tin silicide (SnSi3) [R3m, No. 160], -3% uniaxial strain along [0001] / DFT (PBEsol) / cell parameter a 4.060 Å / unit-cell edge length c 19.26 Å / mass per unit volume 3.677 g cm⁻³ / ⟨d_NN⟩ 2.391 Å / shortest Si–neighbor distance in the first coordination shell 2.309 Å / maximum first-shell Si–neighbour separation r_max 2.553 Å
InAgSTe [I2_12_12_1, No. 24], -1.5% uniaxial strain along [010] / DFT (PBEsol) / cell parameter a 6.059 Å / lattice parameter b 6.099 Å / unit-cell edge length c 12.12 Å / mass per unit volume 5.671 g cm⁻³ / ⟨d_NN⟩ 2.577 Å / shortest Ag–neighbor distance in the first coordination shell 2.513 Å
TaW5N6 [Pm] / r2SCAN meta-GGA / cell parameter a 5.770 Å / lattice parameter b 2.871 Å / unit-cell edge length c 7.619 Å / mass per unit volume 15.84 g cm⁻³ / ⟨d_NN⟩ 2.181 Å / lattice parameter β (conventional cell) 100.4 deg
FePtPdNi intermetallic [Pmmm, No. 47], +1% uniaxial strain along [010] / DFT (PBEsol) / cell parameter a 3.612 Å / lattice parameter b 3.834 Å / unit-cell edge length c 3.799 Å / mass per unit volume 13.13 g cm⁻³ / ⟨d_NN⟩ 2.621 Å / shortest Pt–neighbor distance in the first coordination shell 2.621 Å
Cd2AsCl [R3m, No. 160], +1.6% biaxial strain in the (0001) plane / DFT (PBEsol) / cell parameter a 4.473 Å / unit-cell edge length c 20.12 Å / mass per unit volume 4.790 g cm⁻³ / ⟨d_NN⟩ 2.608 Å / shortest As–neighbor distance in the first coordination shell 2.529 Å / maximum first-shell As–neighbour separation r_max 2.589 Å
GeO2 [P3_221, No. 154], at 9 GPa / DFT (PBE) / cell parameter a 4.714 Å / unit-cell edge length c 5.597 Å / mass per unit volume 4.840 g cm⁻³ / ⟨d_NN⟩ 1.752 Å / average distance from the Ge site to its 4 nearest neighbors 1.759 Å; vs experiment: GeO2 (hexagonal, P3121) at ambient pressure: density = 4.25 g/cm³ (298 K); GeO2 (α-quartz type, P3121) at ambient pressure: a = 4.987, c = 5.652 Å (299 K)
barium indium oxide (Ba2In2O5) [Ima2, No. 46] / DFT (PBEsol) / cell parameter a 16.61 Å / lattice parameter b 6.133 Å / unit-cell edge length c 5.959 Å / mass per unit volume 6.393 g cm⁻³ / ⟨d_NN⟩ 2.210 Å / shortest O–neighbor distance in the first coordination shell 2.042 Å; vs experiment: a = 16.754, b = 6.105, c = 5.973 Å (diffraction, on the paper's own axes)
hafnium titanium oxide (HfTiO4) [C2/m, No. 12], -0.8% biaxial strain in the (001) plane / DFT (PBEsol) / cell parameter a 10.67 Å / lattice parameter b 3.847 Å / unit-cell edge length c 7.767 Å / mass per unit volume 6.460 g cm⁻³ / ⟨d_NN⟩ 1.958 Å / shortest Ti–neighbor distance in the first coordination shell 1.934 Å; vs experiment: unstrained HfTiO4 (Pbcn): density = 7.21 g/cm³
VNbCN [Pmm2, No. 25], at 4 GPa / DFT (PBE) / cell parameter a 2.763 Å / lattice parameter b 2.903 Å / unit-cell edge length c 4.985 Å / mass per unit volume 7.057 g cm⁻³ / ⟨d_NN⟩ 2.149 Å / average distance from the Nb site to its 6 nearest neighbors 2.195 Å
TaWCr3Fe [P-3m1] / DFT (PBE) / cell parameter a 4.784 Å / unit-cell edge length c 8.006 Å
monoclinic HfO2 [P21/c], +2% uniaxial strain along [010] / DFT (PBE) / cell parameter a 5.123 Å / lattice parameter b 5.313 Å / unit-cell edge length c 5.301 Å / mass per unit volume 9.822 g cm⁻³ / ⟨d_NN⟩ 2.101 Å / shortest O–neighbor distance in the first coordination shell 2.068 Å; vs experiment: HfO2 (P21/c): a = 5.116, b = 5.172, c = 5.295 Å (on the paper's own axes); unstrained HfO2 (monoclinic, baddeleyite type, P21/c): density = 10.108 g/cm³ (298 K, X-ray density)
barium strontium silicide (BaSrSi4) [I-4m2, No. 119], +1.5% biaxial strain in the (001) plane / DFT (PBEsol) / cell parameter a 4.565 Å / unit-cell edge length c 13.85 Å / mass per unit volume 3.882 g cm⁻³ / ⟨d_NN⟩ 2.638 Å / shortest Si–neighbor distance in the first coordination shell 2.311 Å / maximum first-shell Si–neighbour separation r_max 2.543 Å
tantalum niobium zirconium silicide (TaNbZr2Si4) [Pmmm, No. 47], at 2.5 GPa / DFT (PBEsol) / cell parameter a 3.685 Å / lattice parameter b 4.617 Å / unit-cell edge length c 7.587 Å / mass per unit volume 7.315 g cm⁻³ / ⟨d_NN⟩ 2.619 Å
strontium europium germanide (Sr2Eu3Ge10) [P-3m1, No. 164] / PBE+U / cell parameter a 4.172 Å / unit-cell edge length c 25.37 Å
gallium scandium oxide (Ga3ScO6) [Cm, No. 8], at 4 GPa / DFT (PBE) / cell parameter a 11.19 Å / lattice parameter b 3.069 Å / unit-cell edge length c 6.493 Å / mass per unit volume 5.415 g cm⁻³ / ⟨d_NN⟩ 1.932 Å / average distance from the Sc site to its 4 nearest neighbors 2.015 Å
tantalum niobium oxide (TaNbO5) [P2_1/m, No. 11], +2.4% biaxial strain in the (001) plane / DFT (PBEsol) / cell parameter a 3.935 Å / lattice parameter b 7.897 Å / unit-cell edge length c 6.709 Å / mass per unit volume 5.895 g cm⁻³ / ⟨d_NN⟩ 1.948 Å / shortest Ta–neighbor distance in the first coordination shell 1.924 Å
rhombohedral Sb, -2.4% biaxial strain in the (0001) plane / DFT (PBEsol) / cell parameter a 4.221 Å / unit-cell edge length c 11.35 Å / mass per unit volume 6.928 g cm⁻³ / ⟨d_NN⟩ 2.913 Å / shortest Sb–neighbor distance in the first coordination shell 2.913 Å / maximum first-shell Sb–neighbour separation r_max 3.274 Å; vs experiment: unstrained Sb (A7, R-3m): density = 6.62 g/cm³; unstrained Sb (R-3m): a = 4.301, c = 11.232 Å (78 K, diffraction)
indium aluminum nitride (InAl3N4) [Cm, No. 8] / r2SCAN meta-GGA / cell parameter a 11.77 Å / lattice parameter b 3.202 Å / unit-cell edge length c 5.574 Å / mass per unit volume 4.501 g cm⁻³ / ⟨d_NN⟩ 1.917 Å / lattice parameter β (conventional cell) 117.8 deg
PVO3 [P4mm, No. 99], at 5 GPa / DFT (PBEsol) / cell parameter a 3.730 Å / unit-cell edge length c 3.985 Å / mass per unit volume 3.891 g cm⁻³ / ⟨d_NN⟩ 1.838 Å
WGeSi [Cm, No. 8] / DFT (PBEsol) / cell parameter a 12.21 Å / lattice parameter b 4.609 Å / unit-cell edge length c 4.617 Å / mass per unit volume 11.12 g cm⁻³ / ⟨d_NN⟩ 2.617 Å / lattice parameter β (conventional cell) 101.0 deg
tin sulfide (SnS2) [Fd-3m, No. 227] / DFT (PBEsol) / cell parameter a 10.34 Å / mass per unit volume 4.390 g cm⁻³ / ⟨d_NN⟩ 2.570 Å; vs experiment: SnS2 (α): density = 4.5 g/cm³
SnGe6C [P3m1], +1% uniaxial strain along [0001] / r2SCAN meta-GGA / cell parameter a 3.891 Å / unit-cell edge length c 12.98 Å / mass per unit volume 5.529 g cm⁻³ / ⟨d_NN⟩ 2.305 Å / shortest Ge–neighbor distance in the first coordination shell 2.007 Å / maximum first-shell Ge–neighbour separation r_max 2.689 Å
Sn2SiGe3 [P3m1, No. 156], +1% biaxial strain in the (0001) plane / DFT (PBEsol) / cell parameter a 4.230 Å / unit-cell edge length c 10.24 Å / mass per unit volume 5.058 g cm⁻³ / ⟨d_NN⟩ 2.530 Å / shortest Sn–neighbor distance in the first coordination shell 2.612 Å / maximum first-shell Sn–neighbour separation r_max 2.653 Å
hafnium titanium chloride (HfTiCl6) [P312, No. 149], at 3 GPa / PBE+D3(BJ) / cell parameter a 5.913 Å / unit-cell edge length c 5.626 Å / mass per unit volume 4.280 g cm⁻³ / ⟨d_NN⟩ 2.444 Å